HSEsol run on LaPtSn (P-6m2), -3.6% biaxial strain parallel to (11-20) finished: volume = 23.3 Å³ per atom; vs expt.: unstrained LaPtSn (Pnma): volume 23.63 Å³/atom (diffraction)
r2SCAN run on Y2In2S (R-3m), -1% biaxial strain parallel to (0001) finished: volume = 26.2 Å³ per atom
r2SCAN+D3(BJ) run on KNaZn2P2 (P4mm) finished: volume = 20.3 Å³ per atom
PET-OMAD-S (machine-learned potential) run on LiIn2SbTe2 (I-4m2) finished: volume = 33.1 Å³ per atom
PBEsol run on MgCdZn2O4 (P-42m) finished: volume = 12.8 Å³ per atom
r2SCAN run on Mg2AuAs (Fm-3m) finished: volume = 18.5 Å³ per atom
PBEsol run on half-Heusler LiZnAs (F-43m), at a pressure of 1.5 GPa finished: volume = 16.5 Å³ per atom
PET-MAD-S 1.6 (machine-learned potential) run on ZrAuAl (F-43m) finished: volume = 20.8 Å³ per atom
r2SCAN+SOC run on Ga2PN (P4/mmm) finished: volume = 13.3 Å³ per atom
LDA run on Cu2SbAsS8 (C2) finished: volume = 21.7 Å³ per atom
TPSS run on BaSr2CaO4 (Cmmm) finished: volume = 17.4 Å³ per atom
PBEsol run on DyZr2N3 (P-3m1) finished: volume = 12.4 Å³ per atom
HSE06 run on NiAgSn8 (C222) finished: volume = 24.1 Å³ per atom
PET-MAD-S 1.6 (machine-learned potential) run on SiSn (Cm) finished: volume = 26.9 Å³ per atom
mBEEF run on GeSSe (Cc) finished: volume = 27.1 Å³ per atom
PET-OMat-S (machine-learned potential) run on Tl2PdCl3Br (Amm2) finished: volume = 33.7 Å³ per atom
HSE06+D3(BJ) run on TiSnTaSe6 (P3m1), -2% biaxial strain in the (10-10) plane finished: volume = 21.0 Å³ per atom
r2SCAN run on IrPt2Zn (P4/mmm) finished: volume = 14.5 Å³ per atom
r2SCAN run on Fe4BiAs (Imma) finished: volume = 16.1 Å³ per atom
PBEsol run on Rh3As2 (P-3m1) finished: volume = 15.3 Å³ per atom
PBEsol run on CaCuGa2Si (Imm2) finished: volume = 17.3 Å³ per atom
HSE12s run on CaAg5In (I-4m2) finished: volume = 20.9 Å³ per atom
PBEsol run on MgSb4O8 (P-1) finished: volume = 14.3 Å³ per atom
mBEEF run on rock-salt SrSe (Fm-3m), -1.2% biaxial strain in the (001) plane finished: volume = 30.8 Å³ per atom; vs expt.: unstrained SrSe (Fm-3m): volume 30.23 Å³/atom (diffraction)
r2SCAN+SOC run on LiPtH (P4/mmm) finished: volume = 10.2 Å³ per atom
r2SCAN run on Pb2GeSn (R-3m) finished: volume = 35.3 Å³ per atom
PET-OMat-S (machine-learned potential) run on TaNb2Mn3 (P4/mmm) finished: volume = 14.4 Å³ per atom
MS-B86bl run on Zr4GeSi (I422), -4.5% biaxial strain in the (100) plane finished: volume = 18.5 Å³ per atom
optPBE-vdW run on fluorite-type SnO2 finished: volume = 11.4 Å³ per atom; vs expt.: SnO2 (P42/mnm): volume 11.91 Å³/atom (diffraction)
SevenNet-0 (machine-learned potential) run on Heusler MgNi2Sb finished: volume = 14.6 Å³ per atom; vs expt.: volume 13.84 Å³/atom (diffraction)
rVV10 run on Li2CS3 (P2_1/m) finished: volume = 19.6 Å³ per atom
HSE06 run on ReIn (P6/mmm) finished: volume = 20.3 Å³ per atom